| Crystal | Symmetry | System | Theory | Cell volume per atom [Å3/atom] | measured |
|---|---|---|---|---|---|
| GaAlP2 | I-42d | - | r2SCAN | 20.4 | - |
| B₂Al₄P₅As | P3m1, No. 156 | under biaxial strain of +0.75% in the (0001) plane | HSE06 | 18.1 | - |
| Cd₂MgZn₃O₆ | P1, No. 1 | - | PBEsol | 13.1 | - |
| Sr₂Au₂MgO₂Se₂ | I4/mmm, No. 139 | - | PBEsol | 17.8 | - |
| Ga₂Al₅P₇ | Imm2, No. 44 | - | GFN1-xTB (tight binding) | 21.7 | - |
| BiO₂ | C2/c, No. 15 | - | MACE-MPA-0 (machine-learned potential) | 15.0 | volume = 13.98 Å³/atom (diffraction) |
| MgCu₂Sn₂ | C2/m, No. 12 | - | AM05 | 19.9 | - |
| LaHBrI | R3m, No. 160 | - | rVV10 | 27.9 | - |
| Mo₂STe₃ | P-3m1, No. 164 | under biaxial strain of -2% in the (0001) plane | LDA | 21.5 | - |
| cubic perovskite SrFeO₃ | - | - | rVV10 | 11.5 | - |
| In₂GaAsSb₂ | I-4m2, No. 119 | - | PET-MAD-S 1.6 (machine-learned potential) | 30.7 | - |
| Ta₃B₂S | P6₃/mmc, No. 194 | - | MACE-MPA-0 (machine-learned potential) | 13.2 | - |
| AgGa2AsSe2 | I-4m2 | - | LDA | 23.2 | - |
| Al | Cmcm | - | r2SCAN | 17.2 | Al (Fm-3m): volume = 16.41 Å³/atom (diffraction) |
| NbMo | Cmmm | - | LAK | 17.6 | - |
| BaTlSCl | R3m | - | r²SCAN+rVV10 | 33.3 | - |
| Ta₃Pd₂ | I4/mmm, No. 139 | - | BEEF-vdW | 17.2 | - |
| GaPOSeS2 | P1 | - | PBEsol | 21.4 | - |
| CdZn3SeTe3 | Amm2 | - | HSE03 | 29.0 | - |
| Co₅Al₃ | Im-3m, No. 229 | - | PBEsol | 11.1 | - |
| Mg₆Ga₃Si₂Ge | C2, No. 5 | - | PBEsol | 19.2 | - |
| KNa₂Au₃BiSb | R3m, No. 160 | - | PBEsol | 25.9 | - |
| ZnSiSe₃ | R-3, No. 148 | - | PBEsol | 21.3 | - |
| HfTaAg | P4/nmm, No. 129 | - | HSE12 | 19.1 | - |
| antiperovskite Y₃SnC | - | - | optB88-vdW | 23.5 | - |
| fcc Ag | - | under uniaxial strain of -2% in the [110] direction | PET-MAD-S 1.6 (machine-learned potential) | 17.3 | unstrained Ag (Fm-3m): volume = 17.06 Å³/atom (diffraction) |
| MoN | P63/mmc | at 6 GPa | TPSS | 9.9 | MoN (P63mc) at ambient pressure: volume = 10.01 Å³/atom (diffraction) |
| B6P2AsSb3 | P3m1 | -1.6% biaxial strain in the (10-10) plane | PBEsol | 14.6 | - |
| InGaPSb | P3m1, No. 156 | under biaxial strain of -3% in the (0001) plane | PET-OMat-S (machine-learned potential) | 27.3 | - |
| TiAl3-type Pd3In | I4/mmm | - | SCAN | 15.9 | - |
| Cu₂GaAlO₄ | Pnnm, No. 58 | - | PBEsol | 10.4 | - |
| YSH | P-6m2, No. 187 | under biaxial strain of -0.8% in the (11-20) plane | PBEsol | 14.4 | - |